First-principles data

Calculations on ordered Mg0.25Cd0.25Zn0.5O (I-42m) with HSE06 (remark: doubtful: it includes the strain energy of another functional's geometry) yield an E_f of -1.70 eV per atom.
With r2SCAN, we obtain for RbPbBi (P6_3mc) ((11-20) biaxial strain, ε_∥ = +3%, ε_⊥ = 0) a computed electronic band gap of 0.24 eV.
With r²SCAN+D3(BJ), we obtain for niobium pentafluoride (P4/n) a cell volume per atom of 13.2 Å³ per atom. When NbF5 (C2/m) is measured, the volume is 14.72 Å³/atom (diffraction).
With MACE-MPA-0 (machine-learned potential), we obtain for CoNiAgCu (Pmm2) (+0.5% [001] uniaxial strain) an energy relative to the unstrained structure of 0.146 meV per atom and a σ_uniaxial (tensile > 0) of 0.708 GPa.
With r2SCAN, we obtain for LiHfRhPb (F-43m) a directional harmonic mean hole mass ⟨1/m_h*⟩⁻¹ of 0.483 m0, a G_Hill of 57.83 GPa, a VRH Young's modulus of 150.9 GPa, an elastic stiffness coefficient c11 of 178.3 GPa and an elastic stiffness coefficient c12 of 104.6 GPa.
With HSE06, we obtain for davemaoite (calcium metasilicate) (Pm-3m) a computed minimum direct band gap of 6.982 eV, a G_Hill of 169.8 GPa, a VRH Young's modulus of 413.4 GPa, an elastic stiffness coefficient c11 of 391.2 GPa, an elastic stiffness coefficient c12 of 169.7 GPa and an elastic stiffness coefficient c44 of 226.2 GPa.
Calculations on BaLa2MnS5 (I4/mcm) (no spin) with PBEsol yield a cell volume per atom of 22.3 Å³ per atom. In the lab, BaLa2MnS5 (I4/mcm) shows a volume of 24.61 Å³/atom (diffraction).
Calculations on Cs2CrBr6 (Fm-3m) (+3% uniaxial strain along [110]) with MS-B86bl yield a magnetic moment per atom of 0.25 Bohr magnetons per atom.
Calculations on Pd6TlSb (P4/mmm) with PET-OMAD-S (machine-learned potential) yield a cell volume per atom of 15.9 Å³ per atom.
With r2SCAN, we obtain for LiLa2AgO2Te2 (P-4m2) an E_f of -2.35 eV per atom.
With HSE06, we obtain for Co4Pd5In (P4/mmm) (remark: doubtful: the cell isn't fully relaxed) an E_f of -0.37 eV per atom.
Calculations on ordered Cs0.5K0.5HI2 (I422) with SCAN yield a directional harmonic mean hole mass ⟨1/m_h*⟩⁻¹ of 0.893 m0.
With r²SCAN+D3(BJ), we obtain for BaAu2Bi4 (Cmmm) a unit-cell parameter a of 4.704 Å, a cell parameter along the b axis of 18.90 Å, a lattice constant c of 4.651 Å, a mass per unit volume of 10.98 g/cc and a ⟨d_NN⟩ of 2.977 Å.
Calculations on β-CrPO4 (Cmcm) (spins ferromagnetic) with WC yield a maximum atom-resolved spin moment of 2.341 μ_B. In experiments on CrPO4 (β, CrVO4 type, Cmcm), the ordered moment is 2.5 μB (for Cr, neutron diffraction).
With r2SCAN, we obtain for Cs2SrSnGeSe4 (Cm) an E_f of -1.21 eV per atom.
Calculations on PuRu2Si2 (Fmmm) ((001) in-plane biaxial strain of +3.6%) with PET-OMat-S (machine-learned potential) (remark: not the ground state) yield a cell volume per atom of 17.6 Å³ per atom.